Computed values

Task: estimate the optB88-vdW result for AgHgSI in Pmma, orthorhombic (remark: doubtful: it relaxed to a cell whose proportions differ from the given one's by over 8%).
Answer: volume 28 Å^3/atom
Measurements on it find a volume of 29.06 Å³/atom (diffraction).

Q: What does SevenNet-l3i5 (machine-learned potential) give for La4InSnGe4 in P4/m, tetragonal?
A: The volume is 27 Å^3/atom.

Q: What does GGA-PBEsol give for GaAlP2 in C2/m?
A: The volume is 21 Å^3/atom.

Q: What does HSE give for Ta2CoSi2 in Immm, orthorhombic?
A: The volume is 14 Å^3/atom.

Q: What does GGA-PBEsol give for MnFePd3Ni3 in P4mm, tetragonal?
A: The volume is 12 Å^3/atom.

Q: What does GGA-PBEsol give for Zr5Ta3Rh in Imm2, orthorhombic?
A: The volume is 19 Å^3/atom.

Q: What does r²SCAN give for SnCSi8 in Cm?
A: The volume is 19 Å^3/atom.

Task: estimate the GGA-PBEsol result for VWCo2Ge2 in Pmn21, orthorhombic.
Answer: volume 13 Å^3/atom

Q: What does HSE06+D3 give for Bi2Te3SeCl8 in P1, triclinic?
A: The volume is 33 Å^3/atom.

Task: estimate the PET-OMat-S (machine-learned potential) result for Ga2Al3P2Sb3 in Cm, monoclinic.
Answer: volume 26 Å^3/atom

Q: What does PET-OMat-S (machine-learned potential) give for Hf6In2N in P-3m1, trigonal?
A: The volume is 20 Å^3/atom.

Task: estimate the PET-OMAD-S (machine-learned potential) result for Rb3HCl2 in P-3m1, trigonal.
Answer: volume 32 Å^3/atom

Task: estimate the MACE-MPA-0 (machine-learned potential) result for PdCuSn2 in P-3m1.
Answer: volume 20 Å^3/atom

Task: estimate the rVV10 result for Zr3S2Se4 in C2/m, monoclinic.
Answer: volume 25 Å^3/atom

Task: estimate the GGA-PBEsol result for Sc3Zn7Ga2 in C2/m.
Answer: volume 16 Å^3/atom

Task: estimate the vdW-DF2 result for ordered Mn8Si0.5Ge0.5 in C2/m, monoclinic.
Answer: volume 12 Å^3/atom